First-principles data

Ti$_3$VO (Pm-3m, cubic) by r2SCAN meta-GGA => E$_{form}$ -1.13 eV atom⁻¹
ordered MoTe$_{1.5}$Se$_{0.5}$ (P3m1, trigonal) by r2SCAN+rVV10 => E$_{form}$ -0.40 eV atom⁻¹
ThSiO4 (I41/amd) by r2SCAN meta-GGA => E$_{form}$ -3.63 eV atom⁻¹ [experiment: formation enthalpy = -2144 kJ/mol (powder, 298 K, oxide melt solution calorimetry)]
YPS$_4$ (P-1, triclinic) by rev-vdW-DF2 => E$_{form}$ -1.10 eV atom⁻¹
α-P$_4$S$_3$ (Pnma, orthorhombic) by r2SCAN+rVV10 => E$_{form}$ -0.15 eV atom⁻¹ [experiment: formation enthalpy = -37 kcal/mol, or -0.229 eV/atom (298 K)]
NbAlB$_4$ (P6/mmm, hexagonal) by r2SCAN+rVV10 => E$_{form}$ -0.42 eV atom⁻¹
osarsite (OsAsS) (P2$_1$/c, monoclinic) by r2SCAN+rVV10 => E$_{form}$ -0.45 eV atom⁻¹
AlSiCN (Pmn21) by r2SCAN+rVV10 => E$_{form}$ -0.95 eV atom⁻¹
PbSn(BO$_3$)$_2$ (R-3, rhombohedral) by r2SCAN meta-GGA => E$_{form}$ -2.15 eV atom⁻¹
CeZr6O14 (Pmm2) by r2SCAN+rVV10 => E$_{form}$ -3.76 eV atom⁻¹
Sc2BiO (P4/nmm) by r2SCAN+rVV10 => E$_{form}$ -1.67 eV atom⁻¹
Sr$_5$Sn$_2$Bi (I4/mcm, tetragonal) by r2SCAN meta-GGA => E$_{form}$ -0.88 eV atom⁻¹